DFT results

formula & symmetry & case & method & remark & result & observed \\
\hline
Cu2MnTe2 & F-43m & - & DFT-r2SCAN & - & bulk modulus B 64 GPa & - \\
CeTeO$_{5}$ & #15 & - & DFT-r2SCAN & - & energy to create one oxygen vacancy on a crystal facet 0.77 eV & - \\
BaRh$_{6}$Si$_{4}$ & #187 & - & DFT-r2SCAN & - & total magnetic moment per atom 0.0 Bohr magnetons per atom & - \\
infinite-layer LaNiO$_{2}$ & - & - & DFT-r2SCAN & - & bulk modulus B 160 GPa & - \\
orthorhombic LuFeO3 & Pnma & (121) surface & PET-MAD, on structures that it relaxed and DFT didn't & on (121), next to Fe and O & ΔE‡(H$_{2}$* dissociation, MLIP//MLIP) 0.22 eV; MLIP transition-state energy for H$_{2}$ dissociation on MLIP-relaxed structures -0.12 eV; MLIP energy of adjacent coadsorbed H$_{2}$ fragments (MLIP-relaxed structures) -0.94 eV & - \\
TiNb$_{3}$O$_{6}$ & #148 & (10$\bar{1}$1) facet & r2SCAN+rVV10 & - & surface energy 1.1 J m-2 & - \\
CaZn2F6 & P-31m & - & a hybrid's calculation of manganese's light (HSE06 ΔSCF on r2SCAN+U's structure, scaled to measurement) & - & emission energy E$_{em}$ of Mn²⁺ 2.085 eV & - \\
SmPtAs & #194 & - & DFT-r2SCAN & 4f moments left out & total magnetic moment per atom 0.0 Bohr magnetons per atom & - \\
Au$_{4}$Tl$_{3}$Sn$_{4}$ & #71 & (001) facet & DFT-r2SCAN & on (001), N next to Tl, H to Au & dissociation barrier of adsorbed NH$_{3}$ (r2SCAN) 2.18 eV; dissociative adsorption barrier of gas-phase NH$_{3}$ (r2SCAN) 1.77 eV; E$_{FS}$(NH$_{3}$ dissociation, adjacent fragments, r²SCAN) 1.25 eV; TS energy for NH$_{3}$ bond scission calculated with the r2SCAN meta-GGA 1.769 eV & - \\
Ca$_{6}$Sn$_{2}$O & #225 & Ga at an interstitial site & r2SCAN, against HSE06's band edges & - & donor ionisation energy (E$_{C}$ − E$_{D}$) 0.26 eV; E$_{A}$ − E$_{V}$ 0.40 eV; min(E$_{T}$ − E$_{V}$, E$_{C}$ − E$_{T}$) for the deepest defect level 0.26 eV & - \\
Ag2CuSbTe4 & I-42m & temperature: 1200 & PET-MAD, by classical dynamics at 300 K & - & linear CTE at 300 K (MD, universal potential) 4.7 ppm/°C & - \\
MgCl$_{2}$·H$_{2}$O & #62 & - & r2SCAN+U, scaled to measurement & - & E$_{em}$(Mn²⁺) from r²SCAN+U 1.83 eV & - \\
HgIn$_{4}$Sb$_{4}$Te & #160 & - & DFT-r2SCAN & - & bulk modulus B 42 GPa & - \\
YMgCu4 & F-43m & - & DFT-r2SCAN & - & average vacancy-set energy 1.29 eV & - \\
beta-gallium(III) oxide & - & non-spin-polarized & DFT-r2SCAN & - & V/N 10 Å³ per atom & Ga2O3 (C2/m): volume = 10.44 Å³/atom (273 K, diffraction) \\
YAsTe & #62 & - & r2SCAN+rVV10 & - & enthalpy of formation -1.4 eV per atom & - \\
Sb$_{3}$AsTe$_{3}$ & #166 & (0001) facet & r2SCAN+rVV10 & - & WF 4.3 eV & - \\
CuZr32Te31 & Cm & - & DFT-r2SCAN & - & elastic shear modulus 47 GPa; Young's modulus 119 GPa & - \\
Sm$_{2}$MgSe$_{4}$ & #227 & - & r2SCAN+rVV10 & 4f moments left out & total magnetic moment per atom 0.0 Bohr magnetons per atom & - \\
zinc titanium nitride (ZnTiN$_{2}$) & #156 & neutral N vacancy & DFT-r2SCAN & - & total magnetic moment difference (cell with one vacancy minus perfect cell) 0.98 Bohr magnetons & - \\
Fe$_{2}$GeSi & #123 & - & DFT-PBEsol & - & bulk modulus B 231 GPa & - \\
ZrTi$_{2}$O & #65 & - & DFT-r2SCAN & - & enthalpy of formation -1.6 eV per atom & - \\
RuSbS & P21/c & - & DFT-HSE06 & with a line 73% as strong at 318 cm⁻¹ & position of the strongest Raman peak above 50 cm⁻¹ (HSE06) 328 cm^-1 & - \\
Hg$_{3}$Bi$_{4}$Sb$_{2}$ & #2 & - & HSE06 with spin-orbit coupling & - & calculated E$_{gap}$ 0.0 eV & - \\